Simulation summary

| Formula | Space group | Case | measured | Functional | Remark | Result |
|---|---|---|---|---|---|---|
| Ge3 Ni2 Pd2 Si1 | Pm | (001) plane strained biaxially by -1.5% | - | DFT-LDA | - | density of states within about 0.2 eV of the Fermi energy 0.317 states/eV per atom |
| NiSi2 | Fm-3m | - | - | rSCAN | - | density of states within about 0.2 eV of the Fermi energy 0.272 states/eV per atom; ⟨vF⟩ 6.680 10⁵ m/s |
| cubic Laves phase ZrIr2 | - | - | - | DFT (PBE) | - | density of states within about 0.2 eV of the Fermi energy 0.964 states/eV per atom |
| L12 PtCu3 | - | - | - | LAK | - | density of states within about 0.2 eV of the Fermi energy 0.380 states/eV per atom |
| half-Heusler CdCuSb | - | - | - | DFT (PBE) | - | density of states within about 0.2 eV of the Fermi energy 0.329 states/eV per atom; ⟨vF⟩ 8.485 10⁵ m/s |
| Co3 Ge1 Si2 Ti3 | P-62m | (0001) plane strained biaxially by -0.8% | - | DFT (PBE) | - | density of states within about 0.2 eV of the Fermi energy 0.733 states/eV per atom; strain energy per atom 1.772 meV per atom; avg. in-plane stress (+ = tension) -2.303 GPa |
| B2 Fe1 Pd1 | Amm2 | (001) plane strained biaxially by -1.2% | - | DFT (PBE) | - | density of states within about 0.2 eV of the Fermi energy 0.388 states/eV per atom; ⟨vF⟩ 3.764 10⁵ m/s; degree of spin polarisation around EF -13.19 %; largest atomic spin magnetic moment 1.531 μ_B; strain energy per atom 2.205 meV per atom; avg. in-plane stress (+ = tension) -3.007 GPa |
| Si2 Ti1 V1 | Pmmm | - | - | AM05 | - | density of states within about 0.2 eV of the Fermi energy 0.670 states/eV per atom; ⟨vF⟩ 3.939 10⁵ m/s |
| W3Ag | Cmmm | at 3 GPa | - | revPBE | - | density of states within about 0.2 eV of the Fermi energy 0.598 states/eV per atom; ⟨vF⟩ 5.478 10⁵ m/s |
| Pt1 Sb1 | Fm-3m | - | - | LAK | - | density of states within about 0.2 eV of the Fermi energy 0.460 states/eV per atom; ⟨vF⟩ 12.00 10⁵ m/s; energy difference ΔE with respect to the P63/mmc phase 104.8 meV per atom |
| As1 Ga1 Mo1 | I4mm | - | - | PW91 | - | density of states within about 0.2 eV of the Fermi energy 0.217 states/eV per atom; ⟨vF⟩ 3.576 10⁵ m/s |
| MoSi2-type Hf2Cu | I4/mmm | - | melting point 1583 K | DFT (PBEsol) | - | density of states within about 0.2 eV of the Fermi energy 0.490 states/eV per atom; ⟨vF⟩ 4.003 10⁵ m/s; melting temperature 1513 K |
| C1 Hf5 N4 | R-3m | - | - | DFT (PBEsol) | - | density of states within about 0.2 eV of the Fermi energy 0.303 states/eV per atom |
| P1 W1 | P63mc | - | - | DFT (PBEsol) | - | density of states within about 0.2 eV of the Fermi energy 0.638 states/eV per atom; ⟨vF⟩ 4.718 10⁵ m/s; E − E(WC-type) 561.4 meV per atom |
| Bi3 Sb1 | Cm | uniaxially strained by +0.75% along [100] | - | WC | doubtful | density of states within about 0.2 eV of the Fermi energy 0.098 states/eV per atom |
| Hf1 Mo1 N2 | P-6m2 | (11-20) biaxial strain, ε∥ = +1.5%, ε⊥ = 0 | - | optB88-vdW | - | density of states within about 0.2 eV of the Fermi energy 0.665 states/eV per atom; strain energy per atom 10.14 meV per atom; avg. in-plane stress (+ = tension) 9.459 GPa |
| Al1 Bi2 Fe1 O6 | C2/m | - | - | DFT (PBE) | - | density of states within about 0.2 eV of the Fermi energy 0.286 states/eV per atom; degree of spin polarisation around EF -59.83 % |
| Fe1 Ni5 Pt2 | P4/mmm | (001) plane strained biaxially by +1.5% | - | DFT-LDA | - | density of states within about 0.2 eV of the Fermi energy 1.323 states/eV per atom; degree of spin polarisation around EF -55.71 %; largest atomic spin magnetic moment 2.889 μ_B |
| Lu4 S1 Se3 | Pm-3m | - | - | rev-vdW-DF2 | doubtful | density of states within about 0.2 eV of the Fermi energy 0.404 states/eV per atom |
| C2 Cr1 Hf3 N2 | P4mm | - | - | DFT (PBE) | - | density of states within about 0.2 eV of the Fermi energy 0.236 states/eV per atom; degree of spin polarisation around EF 19.59 %; largest atomic spin magnetic moment 2.699 μ_B |
| Hf1 N2 Ta1 | P-6m2 | - | - | PW91 | - | density of states within about 0.2 eV of the Fermi energy 0.332 states/eV per atom |
| Co1 Fe4 Mn1 Ni2 | P4/mmm | - | - | DFT (PBE) | - | density of states within about 0.2 eV of the Fermi energy 1.233 states/eV per atom; degree of spin polarisation around EF -47.32 %; largest atomic spin magnetic moment 2.683 μ_B |
| Cd1 Lu2 Pd2 | P4/mbm | - | - | DFT (r2SCAN) | doubtful | density of states within about 0.2 eV of the Fermi energy 0.719 states/eV per atom |
| Co2 Li1 Sn1 | Fm-3m | in the unit cell of LiPd2Sn | - | DFT (PBEsol) | doubtful: the average over energy may be far from the value at the Fermi level itself, and can even change the other way | density of states within about 0.2 eV of the Fermi energy 1.209 states/eV per atom |